{"compound": "boron nitride", "space_group": "F-43m", "method": "r2SCAN+D4", "bulk modulus [GPa]": 397, "measured": "bulk modulus = 387 GPa (zincblende, X-ray diffraction under pressure)"}
{"compound": "zinc-blende ZnO", "method": "vdW-DF-C09", "bulk modulus [GPa]": 149, "measured": "ZnO (wurtzite, P63mc): bulk modulus = 142.4 GPa"}
{"compound": "fcc lanthanum metal", "method": "PET-OMat-S (machine-learned potential)", "bulk modulus [GPa]": 21, "measured": "bulk modulus = 23.1 GPa (fcc)"}
{"compound": "β-zirconium monosilicide", "space_group": "Cmcm", "method": "SevenNet-l3i5 (machine-learned potential)", "bulk modulus [GPa]": 117}
{"compound": "fluorite-type NbH2", "space_group": "Fm-3m", "method": "PBE", "bulk modulus [GPa]": 181}
{"compound": "SrPbO2", "space_group": "P4/mmm", "method": "MACE-MPA-0 (machine-learned potential)", "bulk modulus [GPa]": 85}
{"compound": "rock-salt TaC", "space_group": "Fm-3m", "method": "r²SCAN", "bulk modulus [GPa]": 340, "measured": "bulk modulus = 330 GPa"}
{"compound": "Ca3Mg2", "space_group": "P4/mbm", "method": "PBE", "bulk modulus [GPa]": 23}
{"compound": "Ga4P3As", "space_group": "Cm", "method": "PET-OMat-S (machine-learned potential)", "bulk modulus [GPa]": 72}
{"compound": "La2Cu2ZnSn", "space_group": "Pc", "method": "PET-OMat-S (machine-learned potential)", "bulk modulus [GPa]": 51}
{"compound": "KLiTaNbO6", "space_group": "R3", "method": "SevenNet-l3i5+D3(BJ) (machine-learned potential)", "bulk modulus [GPa]": 73}
{"compound": "W3MoTe8", "space_group": "P-6m2", "method": "r2SCAN+rVV10", "bulk modulus [GPa]": 40}
{"compound": "CuAu-I AlGaAs2", "method": "PBE", "bulk modulus [GPa]": 64}
{"compound": "Ta2CP", "space_group": "P63/mmc", "method": "PET-OMAD-S (machine-learned potential)", "bulk modulus [GPa]": 237}
{"compound": "elemental iron", "space_group": "Fm-3m", "method": "PBEsol", "remark": "doubtful", "bulk modulus [GPa]": 321, "measured": "Fe (Im-3m): bulk modulus = 160 GPa (approximate)"}
{"compound": "fcc ruthenium metal", "method": "r2SCAN+rVV10", "bulk modulus [GPa]": 342, "measured": "Ru (hcp, P63/mmc): bulk modulus = 319.1 GPa (powder, 300 K, XRD compression curve to 151 GPa)"}